1. CsCl-type InRh (Pm-3m): DFT (LDA) (remark: without LO-TO splitting) highest Γ-point phonon frequency 181 cm^-1
2. AlB2-type YB<sub>2</sub> (P6/mmm), -1% axial strain in the [11-20] direction: DFT-PBEsol (remark: without LO-TO splitting) highest Γ-point phonon frequency 654 cm^-1
3. Ga<sub>2</sub>S<sub>3</sub> (R-3c): DFT-PBEsol (remark: without LO-TO splitting) highest Γ-point phonon frequency 363 cm^-1; vs measured: Ga2S3 (Cc): highest zone-centre phonon = 411 cm⁻¹ (powder, infrared spectroscopy)
4. cubic BN, (001) biaxial strain, ε = -3%: DFT-PBE (remark: without LO-TO splitting) highest Γ-point phonon frequency 1114 cm^-1; vs measured: unstrained BN (zinc blende (cubic), F-43m): highest zone-centre phonon = 1056 cm⁻¹ (Raman scattering)